crystal	space group	case	functional	theoretical smallest direct gap [eV]	experiment
β-GaS	P6_3/mmc, #194	-	MS1	2.304	smallest direct gap 2.83 eV (single crystal, 298 K, peak position, possibly excitonic, reflection peak)
AlGa3O6	R3, #146	+2% biaxial strain in the (0001) plane	HSE06@PBE	4.763	Al0.5Ga1.5O3 (alloy, monoclinic beta, C2/m): band gap 5.15 eV (film, XPS energy loss onset)